DFT results

MoTiSe4 (Cmmm, orthorhombic) by DFT (r2SCAN) -> mean atomic volume 22.1 Å³/atom
Na2PdSe2 (Cmc2_1, orthorhombic) by DFT (PBEsol) -> mean atomic volume 22.2 Å³/atom
Cu4BeZnGe2Se6Te2 (Pm, monoclinic), under biaxial strain of +0.8% in the (001) plane by PET-OMat-S (machine-learned potential) -> mean atomic volume 23.2 Å³/atom
Ir3NiSi2 (Fmmm) by MACE-MPA-0 (machine-learned potential) -> mean atomic volume 14.5 Å³/atom
GeSnTe4 (Cmc21) by rev-vdW-DF2 -> mean atomic volume 31.0 Å³/atom
CBrAs (R3m, rhombohedral), under biaxial strain of -0.5% in the (0001) plane by DFT (LDA) -> mean atomic volume 24.7 Å³/atom
AgCu2Sb4 (R-3m, rhombohedral) by PET-OMat-S (machine-learned potential) -> mean atomic volume 23.0 Å³/atom
Au5Al (Pmmn, orthorhombic) by HISS -> mean atomic volume 17.0 Å³/atom
NbMoAl6 (P4/mmm, tetragonal), [001] axis strained uniaxially by -4.5% by DFT (r2SCAN) -> mean atomic volume 14.9 Å³/atom
lanthanum dicarbide (LaC2) (Fm-3m, cubic) by AM05 -> mean atomic volume 17.1 Å³/atom [experiment: LaC2 (I4/mmm): volume = 16.95 Å³/atom (diffraction)]
In2Ga2PSb3 (P-4m2, tetragonal) by DFT (PBEsol) -> mean atomic volume 29.2 Å³/atom
CaPdGa (P21/c), +3% biaxial strain in the (100) plane by DFT (PBEsol) -> mean atomic volume 20.7 Å³/atom
Ge10Sn3SiC2 (Cm, monoclinic), [010] axis strained uniaxially by +3.6% by DFT (r2SCAN) -> mean atomic volume 21.9 Å³/atom
Cr4PdAlS8 (F-43m, cubic), parallel spins by DFT (PBEsol) -> mean atomic volume 17.1 Å³/atom
chromium nitride (CrN) (I4/mmm, tetragonal) by BEEF-vdW -> mean atomic volume 9.0 Å³/atom [experiment: CrN (Fm-3m): volume = 8.92 Å³/atom (diffraction)]
Ta3Cr4 (I4/mmm) by DFT (PBEsol) -> mean atomic volume 13.9 Å³/atom
Pb4SbAsBr2 (I-4m2, tetragonal) by PET-OMat-S (machine-learned potential) -> mean atomic volume 34.5 Å³/atom
MgSbTe2I (C2/m, monoclinic) by PET-OMAD-S (machine-learned potential) -> mean atomic volume 31.7 Å³/atom
Sn3Pb3Se5Te (P3m1, trigonal) by DFT (PBEsol) -> mean atomic volume 28.1 Å³/atom
WRu2Co (R-3m, rhombohedral) by DFT (PBEsol) -> mean atomic volume 13.4 Å³/atom
In4GaAsSb4 (Imm2) by SevenNet-0 (machine-learned potential) -> mean atomic volume 33.8 Å³/atom
GdZnGa (P63/mmc) by DFT (PBEsol) -> mean atomic volume 19.8 Å³/atom
Sn3S2Te4 (P3m1), +4.5% uniaxial strain along [11-20] by rev-vdW-DF2 -> mean atomic volume 28.0 Å³/atom
Zn2InSb2 (Fmm2, orthorhombic) by r2SCAN+SOC -> mean atomic volume 25.7 Å³/atom
Ga2AsSb (Fdd2, orthorhombic), chemically ordered, I-42d by SevenNet-0 (machine-learned potential) -> mean atomic volume 26.7 Å³/atom
cuprous oxide (Cu2O) (Fm-3m, cubic) by rMS-RPBEl -> mean atomic volume 11.3 Å³/atom [experiment: Cu2O (Pn-3m): volume = 12.96 Å³/atom (diffraction)]
CuBr3 (R-3m, rhombohedral) by DFT (PBEsol) -> mean atomic volume 25.3 Å³/atom
Hf3TaBi2As2 (P3m1, trigonal) by hybrid DFT (HSE06) -> mean atomic volume 21.8 Å³/atom
ScTaPt4Ga2 (P-6m2, hexagonal), P = 9 GPa by DFT (r2SCAN) -> mean atomic volume 15.9 Å³/atom
silane (SiH4) (C2/c, monoclinic), P = 2 GPa by PBEsol+D3 (remark: doubtful: it relaxed to a cell whose proportions differ from the given one's by over 8%) -> mean atomic volume 9.1 Å³/atom
FeIr2Al4 (I4/mmm, tetragonal) by MACE-MPA-0 (machine-learned potential) -> mean atomic volume 14.6 Å³/atom
NiAg2Sn3 (P3m1) by DFT (PBEsol) -> mean atomic volume 20.3 Å³/atom